rev-vdW-DF2 run on Se8 Te3 W1 (#166) finished: average volume per atom = 28.0 Å^3/atom
DFT (LDA) run on CaPdAlGe (R3m) finished: average volume per atom = 19.7 Å^3/atom
DFT (r2SCAN) run on Cu1 F4 Sr1 (#140) finished: average volume per atom = 14.1 Å^3/atom; vs experiment: volume 14.16 Å³/atom (diffraction)
hybrid DFT (HSE06) run on Nb10SnPb (C2/m), -0.75% uniaxial strain along [100] finished: average volume per atom = 18.4 Å^3/atom
DFT (r2SCAN) run on Ba2 Pb1 Se4 Sr1 (#10) finished: average volume per atom = 33.4 Å^3/atom
DFT (LDA) run on Sc2PBi (P63/mmc), +1% biaxial strain in the (11-20) plane (remark: doubtful: it relaxed to a cell whose proportions differ from the given one's by over 8%) finished: average volume per atom = 21.3 Å^3/atom
DFT-PBEsol run on Ge1 O8 Si1 Zr2 (#12) finished: average volume per atom = 10.7 Å^3/atom
hybrid DFT (HSE06) run on Ge2 Y1 (#70) finished: average volume per atom = 21.7 Å^3/atom
hybrid DFT (HSE06) run on Cd4 Sn1 Te5 (#139) finished: average volume per atom = 28.7 Å^3/atom
DFT (LDA) run on wurtzite GaAs (P63mc) finished: average volume per atom = 22.3 Å^3/atom; vs experiment: GaAs (F-43m): volume 22.59 Å³/atom (diffraction)
DFT (r2SCAN) run on Ba2Te2SeS (P1) finished: average volume per atom = 36.8 Å^3/atom
DFT-PBEsol run on Al4 Ga1 N2 P3 (#119), -1.6% biaxial strain in the (001) plane finished: average volume per atom = 15.5 Å^3/atom
PET-OMAD-S (machine-learned potential) run on B1 Mg2 Pt4 Zn2 (#139) finished: average volume per atom = 14.3 Å^3/atom
hybrid DFT (HSE06) run on Cu3 Si1 Y2 (#166) finished: average volume per atom = 17.1 Å^3/atom
r2SCAN-L run on Cd1 Ni1 Pb1 Pt1 (#216) finished: average volume per atom = 18.1 Å^3/atom
TM run on HfZrInAl (P4mm) finished: average volume per atom = 19.9 Å^3/atom
PET-MAD-S 1.6 (machine-learned potential) run on SnPtTe4 (Imma) finished: average volume per atom = 31.6 Å^3/atom
DFT-PBEsol run on LaHS2 (P21/m), -1% uniaxial strain along [100] finished: average volume per atom = 21.3 Å^3/atom
DFT (LDA) run on Al1 Ga1 In2 Te4 (#8) finished: average volume per atom = 29.0 Å^3/atom
PET-OMAD-S (machine-learned potential) run on PdCu2Al (P4/mmm) finished: average volume per atom = 12.7 Å^3/atom
MS2 run on K1 Na2 Rb1 S2 (#99) finished: average volume per atom = 26.7 Å^3/atom
DFT-PBEsol run on Ca2 I1 O5 (#5) finished: average volume per atom = 15.7 Å^3/atom
vdW-DF-cx run on BaZn2AlSn (I4mm) finished: average volume per atom = 23.6 Å^3/atom
PET-OMat-S (machine-learned potential) run on Li2 P1 Sb1 Sr2 (#187) finished: average volume per atom = 25.3 Å^3/atom